yttrium scandium indium nitride (Y2ScInN4) (space group C2/m, no. 12) by PBE → orientationally averaged effective hole mass (harmonic average) 0.580 m₀
In2GaAlSbAs3 (space group Cm, no. 8) by PBEsol → energy of mixing ΔE_mix (reference states: In2GaAlSb4 and In2GaAlAs4, both in space group Cm) 30.63 meV/atom
CuHf2Sb3 (space group P-4m2), neutral Sb vacancy (5-fold site), 24-atom cell by PBE → average outward displacement of the defect's nearest neighbors 0.080 Å, largest host-atom relaxation distance 0.160 Å
K2Pt4Se3S3 (space group Cm, no. 8) by B3LYP → calculated maximum bandgap in the neighbourhood of the Fermi energy 2.257 eV, calculated E_LUMO − E_HOMO 2.257 eV
MgZnGe2O6 (space group C2/c) by MACE-MPA-0 (machine-learned potential) → polycrystalline transverse sound velocity 2.967 km/s, Debye temperature Θ_D from the average sound velocity 427.6 K
Ga2AlSbAs2 (space group Imm2, no. 44), (100) slab, film 4.1 angstroms in thickness by PBEsol → average nearest-neighbour interatomic distance 2.450 Å, slab thickness between the outermost nuclei 3.618 Å, minimum nearest-neighbour distance 2.403 Å
intermetallic V2RuFe (space group P4/mmm, no. 123), (110) slab, film 6.2 angstroms in thickness by PBE (remark: doubtful) → D(E) averaged from about 0.2 eV below to about 0.2 eV above E_F 1.049 states/eV per atom, spin polarization near the Fermi level 7.45 %, largest on-site spin moment 1.339 Bohr magnetons
barium lanthanum zirconium oxide (BaLa2ZrO6) (space group P2_1/c, no. 14), (001) slab, film 9.0 angstroms in thickness by PBEsol → CBM depth below vacuum 1.75 eV
tin telluride (SnTe2), two-dimensional crystal by PBE → vacuum work function 5.16 eV
CsCl-type VMn by PET-MAD-S 1.6 (machine-learned potential) → cell volume per atom 11.7 Å³/atom [experimental value: volume = 12.19 Å³/atom (diffraction)]
ordered W0.5Mo0.5 (space group Cmmm, no. 65) by PET-MAD-S 1.6 (machine-learned potential) → ΔH_f -0.01 eV/atom
ordered MoS0.5Se1.5 (space group Cm, no. 8) by LDA (remark: doubtful) → CBM effective mass 0.57 m₀
Al4Ga2PAs2Sb3 (space group Pm, no. 6) by PET-OMat-S (machine-learned potential) → polycrystalline longitudinal sound velocity 4.910 km/s, polycrystalline transverse sound velocity 2.844 km/s, Debye temperature Θ_D from the average sound velocity 316.2 K
intermetallic PbSn (space group R-3m, no. 166), (11-20) slab, film 10.2 angstroms in thickness by PBEsol → γ_surf 0.42 J/m^2
MgZnSe2 (space group R3m), Ga substituting for Zn, 1 in 7 by r2SCAN → calculated maximum bandgap in the neighbourhood of the Fermi energy 1.736 eV, calculated E_LUMO − E_HOMO 0.000 eV
Sn3PbSe4 (space group Pm-3m) by AM05 → cell volume per atom 27.0 Å³/atom